When Ca2MgH4P2O10 (P-1) (+2% biaxial strain in the (001) plane) is calculated with DFT (PBEsol), the volume is 10.0 Å³/atom. When unstrained Ca2MgH4P2O10 (P-1) is measured, the volume is 9.77 Å³/atom (diffraction). When double perovskite Sr2MgWO6 (I4/m, No. 87) is calculated with DFT (PBE), the mean electronic relative permittivity is 4.341, the long-wavelength refractive index (mean over directions) is 2.083, the birefringence (extraordinary less ordinary index) is 0.014 and the lowest optical phonon at the zone centre (negative if imaginary) is -41.94 cm⁻¹. We ran optB88-vdW on Rb2PtH4 (I4/mmm, No. 139) and found that its volume is 20.6 Å³/atom. We ran SevenNet-0 (machine-learned potential) on Cu5Pb2O6 (P-31m, No. 162) and found that its elastic constant C44 is 10.71 GPa, its Poisson's ratio (Hill average) is 0.447, its longitudinal speed of sound in a polycrystal is 3.805 km/s, its transverse speed of sound in a polycrystal is 1.179 km/s and its elastic Debye temperature is 166.2 K. We ran GFN1-xTB (tight binding) on RuCo4Si10 (C2/m, No. 12) (at 2 GPa) and found that its volume is 14.1 Å³/atom. When Al2AsBi (P-4m2, No. 115) is calculated with SevenNet-0+D3(BJ) (machine-learned potential), the volume is 26.7 Å³/atom. We ran DFT (PBE) on CoRu3Si4 (Pm, No. 6) and found that its density is 7.447 g/cm³, its mean distance to the nearest neighbour is 2.398 Å, its lattice constant a is 5.686 Å, its lattice constant b is 2.959 Å, its lattice constant c is 6.288 Å and its β of the conventional cell is 90.04 °. When PdNiGe2 (Pmn21, No. 31) (+2% uniaxial strain along [010]) is calculated with DFT (PBE), the lattice constant a is 3.452 Å, the lattice constant b is 5.790 Å, the lattice constant c is 6.121 Å, the density is 8.426 g/cm³, the mean distance to the nearest neighbour is 2.442 Å and the shortest distance from Ni to its first shell of neighbours is 2.442 Å. We ran PBE+U on Eu2Os3B5 (C2, No. 5) and found that its formation energy is -0.34 eV/atom. We ran rev-vdW-DF2 on ZrSSe (P-3m1, No. 164) (at 2 GPa) and found that its bulk modulus is 49 GPa. We ran r2SCAN meta-GGA on Ga2InN3 (R3, No. 146) and found that its lattice constant a is 5.732 Å, its lattice constant c is 16.15 Å, its density is 6.424 g/cm³, its mean distance to the nearest neighbour is 1.980 Å, its shortest distance from Ga to its first shell of neighbours is 1.922 Å and its longest distance from Ga to its first shell of neighbours is 2.024 Å. When SnSi5C6 (P3m1, No. 156) (-3.6% biaxial strain in the (10-10) plane, other dimensions held) is calculated with DFT (PBEsol) (remark: doubtful: the gap is so narrow that the bands may be inverted), the mean electron effective mass is 0.39 m_e. When InGa2ScN4 (P3m1, No. 156) is calculated with GW (G0W0 from PBE), the calculated smallest direct gap is 1.973 eV. When Na6S5O (P31m, No. 157) (-1.5% biaxial strain in the (0001) plane, other dimensions held) is calculated with HSE06@PBE, the calculated smallest direct gap is 2.541 eV. We ran DFT (PBEsol) on Ba2CdHgO4 (Pmn21) and found that its volume is 17.2 Å³/atom. We ran r2SCAN meta-GGA on PtIn2 (Fm-3m) (-1% biaxial strain in the (001) plane) and found that its volume is 21.8 Å³/atom. When unstrained PtIn2 (Fm-3m) is measured, the volume is 21.48 Å³/atom (diffraction). We ran PW91 on Ga2Al4PAs5 (Cm, No. 8) and found that its mean electron effective mass is 0.15 m_e. We ran revPBE on ZrWVC3 (P3m1, No. 156) and found that its density of states within about 0.2 eV of the Fermi level is 0.469 states/eV per atom. We ran SevenNet-l3i5+D3(BJ) (machine-learned potential) on Li3AgH4 (R-3m, No. 166) (remark: without LO-TO splitting) and found that its highest zone-center phonon frequency is 1188 cm-1. We ran r2SCAN meta-GGA on In4Al2P3Sb3 (P3m1, No. 156) (+2.25% uniaxial strain along [0001]) and found that its volume is 28.8 Å³/atom. We ran PBE+U on KCaCrO3 (Cmce, No. 64) and found that its net magnetic moment is 0.00 μB/atom. When La2O3 (P-4m2, No. 115) is calculated with HSE06 hybrid DFT, the calculated smallest direct gap is 3.594 eV. As measured, La2O3 (C-form, Ia-3) has an optical gap of 5.6 eV (film, onset of strong absorption, UV absorption edge). We ran PBE0 on CuPt-ordered InGaAs2 (+1.2% biaxial strain in the (0001) plane) (remark: doubtful: the run may have ended in a false, metastable or unconverged electronic or spin state) and found that its calculated band gap is 1.04 eV. As measured, unstrained Ga0.5In0.5As (alloy, F-43m) has a band gap of 0.81 eV. We ran DFT (PBEsol) on W2NbMoGe2Si6 (Pm, No. 6) and found that its volume is 14.0 Å³/atom.